Simulation summary

SC16 gallium(III) arsenide, under uniaxial strain of -1% in the [110] direction | r²SCAN | mean atomic volume 21.0 Å³ per atom [measured: unstrained GaAs (F-43m): volume = 22.59 Å³/atom (diffraction)]
Eu3Ir4Zn7 (space group Immm) | PBE+U | formation enthalpy -0.27 eV/atom
LaIrBiO6 (space group P-31c) | SevenNet-l3i5 (machine-learned potential) | softest optical mode frequency at q = 0 (negative if unstable) 58.42 1/cm
η-Cu2In (space group P6_3/mmc, #194) | r²SCAN | a-axis lattice constant 4.416 Å | cell parameter along the c axis 5.297 Å | density 8.980 g/cm3 | average distance from each atom to its closest neighbor 2.583 Å | min. NN distance for Cu 2.550 Å [measured: a = 4.278, c = 5.249 Å (Ni2In type)]
ScTiPd (space group P-62m, #189), same cell size and shape as ScTiNi | PBEsol | electronic DOS in a window of about ±0.2 eV centered on the Fermi energy 0.803 states/eV per atom
RhPb2 (space group Fm-3m, #225) | LDA | bulk modulus K 97 GPa
SrZnAsH (space group R-3m, #166) | r²SCAN | calculated E_g 1.08 eV
PdNb2S6 (space group C2/m) | rev-vdW-DF2 | calculated E_g 0.00 eV
CsK5P2 (space group P3m1, #156) | LDA | mean atomic volume 33.0 Å³ per atom
TiReFe4 (space group F-43m, #216), same cell size and shape as TiMnFe4 | vdW-DF2 | net magnetic moment μ 0.94 μ_B/atom
CuZrN2 (space group P3m1, #156) | r²SCAN | mean atomic volume 11.9 Å³ per atom
Mg3Y2O6 (space group R3m, #160) | optPBE-vdW (remark: doubtful) | m_e* 0.68 m_e
Y2Mg3Si2 (space group C2/m, #12) | PBEsol | calculated E_g 0.00 eV
SbGaO2Se (space group P4mm), -1.5% biaxial strain in the (001) plane | PBEsol | strong-absorption onset (α = 10 μm⁻¹) 2.079 eV | R(589 nm) 34.99 % | real part of the complex refractive index at 589 nm 3.828 | extinction coefficient at 589 nm 0.494 | real part of the complex refractive index at 193 nm 1.677 | extinction coefficient at 193 nm 2.077
AuAgGe4P4 (space group P2/c) | optPBE-vdW (remark: doubtful: it includes the strain energy of another functional's geometry) | formation enthalpy 0.19 eV/atom
In3Se2S2 (space group C2/m, #12) | MACE-MPA-0 (machine-learned potential) | softest optical mode frequency at q = 0 (negative if unstable) 36.69 1/cm
silicon dioxide (SiO2) (space group P6_322, #182), under uniaxial strain of -3% in the [1-100] direction | SCAN (remark: doubtful: the cells may differ in a second way, such as a distortion that only some of them made, so their differences needn't come from the stated change) | calculated minimum direct band gap 6.227 eV [measured: unstrained SiO2 (P42/mnm): optical gap = 8.75 eV (single crystal, 290 K, optical absorption threshold)]
Sr2PdAl (space group R3m) | PBEsol | softest optical mode frequency at q = 0 (negative if unstable) 68.55 1/cm
monoclinic benzene (C6H6) (space group P2_1/c, #14) | r²SCAN+D3(BJ)-ATM | m_e* 1.44 m_e
BaSiF6 (space group R-3) | HSE06 | mean atomic volume 15.0 Å³ per atom [measured: BaSiF6 (R-3m): volume = 13.08 Å³/atom (diffraction)]
GeSiO4 (space group Cmmm, #65) | LDA | formation enthalpy -2.53 eV/atom
Si2HCl5 (space group P2_1/c, #14), under uniaxial strain of +1.2% in the [001] direction | r²SCAN+D3(BJ) | calculated E_g 5.26 eV
Ru3AgCu4 (space group P2/m, #10) | PBEsol | density 10.69 g/cm3 | average distance from each atom to its closest neighbor 2.563 Å | a-axis lattice constant 5.380 Å | unit-cell edge length b 2.611 Å | cell parameter along the c axis 7.360 Å | lattice angle β of the conventional cell 91.07 deg
Y2MnPt9 (space group I4/mmm, #139) | r²SCAN (remark: not the ground state) | electronic DOS in a window of about ±0.4 eV centered on the Fermi energy 0.716 states/eV per atom | spin polarization around the Fermi energy 5.82 % | maximum site-projected spin moment 4.303 μB
Na4AlGaF10 (space group C2/m, #12), strained +1.8% in shear between [100] and [010] | HSE06 | calculated E_g 8.16 eV
Cu2ZnTiS4 (space group I-4, #82) | r²SCAN | shear modulus (VRH average) 24.69 GPa | VRH Young's modulus 67.45 GPa | elastic tensor component C11 105.7 GPa | elastic tensor component C12 71.53 GPa | elastic tensor component C13 73.46 GPa
Sc3Mn2Pd (space group P4/mmm, #123), same cell size and shape as Ti3Mn2Pd | r²SCAN | electronic DOS in a window of about ±0.2 eV centered on the Fermi energy 0.838 states/eV per atom | spin polarization around the Fermi energy -69.67 % | maximum site-projected spin moment 1.731 μB
LaGaH4F2 (space group I4/mmm, #139), same cell size and shape as LuGaH4F2 | HSE06 | calculated E_g 2.15 eV
In7P3As3Sb (space group Imm2, #44) | evGW@r²SCAN | calculated minimum direct band gap 0.610 eV
Sc2Cu6Ge (space group C2/m, #12), under uniaxial strain of +3% in the [100] direction | MACE-MPA-0 (machine-learned potential) | mean atomic volume 14.9 Å³ per atom
HfAg (space group P4/nmm, #129) | rMS-RPBEl | R(589 nm) 55.80 % | real part of the complex refractive index at 589 nm 3.768 | extinction coefficient at 589 nm 3.371 | real part of the complex refractive index at 193 nm 1.790 | extinction coefficient at 193 nm 1.865
Hg2Cd3Se4Te (space group Imm2, #44) | HSE06 | calculated E_g 0.55 eV